DFT results

Q: What does vdW-DF-cx give for lanthanum rhodate [Pnma, orthorhombic]?
A: The calculated direct band gap is 0.60 eV.
In experiments on it, the band gap is 1.6 eV (perovskite, approximate value).

Q: What does revTPSS give for hausmannite (trimanganese tetraoxide) (remark: without LO-TO splitting)?
A: The highest Γ-point phonon frequency is 602 cm^-1.
Measurements on it find a highest zone-centre phonon of 660 cm⁻¹ (tetragonal spinel, single crystal, 300 K, Raman scattering).